Simulation summary

Task: estimate the DFT-HSE06 result for Ca(OH)2 (P-3m1).
Answer: formation energy -1.94 eV per atom
Measurements on it find a formation enthalpy of -986.1 kJ/mol (298.15 K, assessed experimental reference value).